How well do first-principles methods describe La3AlO (Pm-3m)?

Lattice constant a
- lab: 5.032 Å (X-ray powder diffraction)
- calculated, DFT (r2SCAN): 5.039 Å